Computed values

iron sesquioxide [R3̄c, no. 167] / DFT-PBEsol (remark: doubtful: the run may have ended in a false, metastable or unconverged electronic or spin state) / electronic DOS in a window of about ±0.2 eV centered on the Fermi energy: 0.800 states/eV per atom / spin polarisation in the vicinity of the Fermi level: -97.96 % / maximum atom-resolved spin moment: 0.933 μB [experiment: ordered moment = 4.9 μB (α, for Fe, 4.2 K)]
Mo₂N₃Nb [P3̄m1, no. 164] / DFT-PBEsol / cell volume per atom: 10.0 A^3/atom
carborundum [R3̄m, no. 166], under uniaxial strain of +0.8% in the [112̄0] direction / DFT-PBE / strain energy: 0.951 meV atom⁻¹ / tension-positive uniaxial stress: 3.407 GPa
cubic nickel monoxide / DFT-PBE (remark: not the ground state) / lattice parameter a: 4.214 Å / crystallographic density Dx: 6.631 g/cm^3 / average distance from each atom to its closest neighbor: 2.107 Å / smallest first-neighbour distance of nickel: 2.107 Å / largest Ni–ligand distance in the first coordination shell: 2.107 Å [experiment: a = 4.17 Å (powder XRD), density = 6.79 g/cm³ (298 K)]